compound  space group  case  functional  remark  result  experiment
Na3HCl2  #164  -  PET-MAD-S 1.6+D3(BJ) (machine-learned potential)  -  lowest optical phonon frequency at Γ (imaginary shown as negative) 89.05 cm⁻¹  -
KNaZn2As2  #164  -  DD-PBE0  -  theoretical lowest direct bandgap 0.800 eV  -
W2Se2STe  #8  -  SCAN  -  theoretical band gap 0.67 eV  -
1T-MnSe2  #164  -  PBEsol+DMFT  -  highest long-lived on-site d-electron moment in the paramagnetic (PM) phase 3.105 μB; largest unscreened (instantaneous) d-shell local moment 3.350 μB  -
PdAu2AgIn  P3m1  on the lattice of CoAu2AgIn  PBEsol+SOC  -  DOS within ~0.2 eV of E_F 0.346 states/eV per atom  -
Rb2NaAsCl6  #225  -  evGW0@r²SCAN  -  strong-absorption edge at α = 10 × 10⁴ cm⁻¹ 5.592 eV; R(589 nm) 7.991 %; refractive index at a wavelength of 589 nm 1.788; k at 589 nm 0.000; refractive index at a wavelength of 193 nm 2.365; k at 193 nm 1.192  -
KTe  Pbam  -  r²SCAN  -  V/N 36.1 Å³/atom  KTe (P63/mmc): volume = 42.70 Å³/atom (diffraction)
LiIrSe2  R-3m  on the lattice of LiIrS2  r²SCAN  without LO-TO splitting  top zone-centre optical mode 288 cm⁻¹  -
CsKPdI3Cl  #6  -  HISS  -  bulk elastic modulus 9 GPa  -
Ag3PS4  #31  (100) biaxial strain, ε = -1%  evGW0@r²SCAN  -  theoretical lowest direct bandgap 2.310 eV  unstrained Ag3PS4 (Pmn21): optical gap = 2.43 eV (at room temperature, by diffuse reflectance)
α-AgGaO2  R-3m  -1% uniaxial strain along [0001]  B3LYP  -  theoretical lowest direct bandgap 3.906 eV  unstrained AgGaO2 (Pna21): band gap = 2.19 eV (powder)
InB4N5  #119  -  SG4  without LO-TO splitting  top zone-centre optical mode 1133 cm⁻¹  -
Li5PS  #123  -  PBEsol+D3(BJ)  -  relative permittivity ε_r (electronic contribution, averaged over directions) 5.776; static refractive index n(0) averaged over directions 2.403; refractive index difference n_e − n_o -0.013  -
ordered Sn0.5Ge0.5O2  #65  (001) biaxial strain, ε = +3%  PBEsol+SOC  -  theoretical band gap 0.74 eV  -
HgBe3S3Se  #160  +1% uniaxial deformation along [11-20]  r²SCAN  -  lattice parameter along the a axis 3.642 angstrom; c-axis lattice parameter 36.74 angstrom; ρ_calc 4.722 g cm⁻³; mean NN distance 2.147 angstrom; shortest S–neighbor distance in the first coordination shell 2.058 angstrom; d_max from S to its first coordination shell 2.222 angstrom  -
half-Heusler NbIrGe  -  -3% uniaxial deformation along [111]  PBEsol on HSE06 bands + spin-orbit coupling  -  directionally averaged electron mobility at 300 K 745.2 cm² V⁻¹ s⁻¹; electron mobility along the stress direction at 300 K 715.1 cm² V⁻¹ s⁻¹; μ_n (⊥ stress, avg., 300 K) 760.2 cm² V⁻¹ s⁻¹; p-type carrier mobility at 300 K (orientational average) 149.3 cm² V⁻¹ s⁻¹; hole mobility parallel to the applied stress at 300 K 134.7 cm² V⁻¹ s⁻¹; average hole mobility perpendicular to the stress at 300 K 156.6 cm² V⁻¹ s⁻¹  -
Zn2GeSiBiSb3  #1  -  PET-OMAD-S (machine-learned potential)  -  V/N 28.2 Å³/atom  -
PbCd5Te6  R3  -  r²SCAN  -  V/N 37.1 Å³/atom  -
Pt7Ni  #225  -  PET-OMat-S (machine-learned potential)  -  enthalpy of formation -0.03 eV per atom  -
In4AlN3Sb2  #44  -  GGA-PBEsol  -  DOS within ~0.2 eV of E_F 0.191 states/eV per atom  -
GeBiO2I  #107  -  r²SCAN  -  median photon energy of the optical transitions 5.390 eV  -
ZrVAg  #129  pressurized to 2.5 GPa  DFT-LDA  -  DOS within ~0.2 eV of E_F 0.745 states/eV per atom  -
LaYIr4  #216  -  mBEEF  doubtful: the average over energy may be far from the value at the Fermi level itself, and can even change the other way  DOS within ~0.2 eV of E_F 0.656 states/eV per atom  -
ordered W0.375Mo0.625  #229  -  optB88-vdW  -  enthalpy of formation 0.00 eV per atom  -
TiB  Pnma  -  GGA-PBEsol  without LO-TO splitting  top zone-centre optical mode 787 cm⁻¹  -
B4P3Sb  #156  +1% uniaxial deformation along [1-100]  BEEF-vdW  -  V/N 13.5 Å³/atom  -
AlBiO4  Cmmm  -  r²SCAN0  -  theoretical lowest direct bandgap 2.438 eV  -
CaPbO2S  P4mm  -  HSE  doubtful  theoretical band gap 0.37 eV  -
BiNbO4  #15  (001) biaxial strain, ε = -2%  HSE  -  lowest optical phonon frequency at Γ (imaginary shown as negative) 74.93 cm⁻¹  -
CaMo2O4  #141  +1.2% uniaxial deformation along [100]  r²SCAN  without LO-TO splitting  top zone-centre optical mode 592 cm⁻¹  -
inverse spinel MgGa2O4  Imma  -  r²SCAN  -  lowest optical phonon frequency at Γ (imaginary shown as negative) 146.5 cm⁻¹; average lattice thermal conductivity at 300 K 29.47 W/mK; mean phonon thermal conductivity κ_ph at 300 K, excluding phonon-isotope scattering 29.94 W/mK  MgGa2O4 (spinel, Fd-3m): thermal conductivity = 16.26 W/(m K) (single crystal, 298 K)
cubic BAs  #216  -1.5% uniaxial deformation along [001]  GFN1-xTB (tight binding)  -  strain energy per atom 2.261 meV/atom; applied uniaxial stress (σ > 0 for tension) -3.668 GPa  -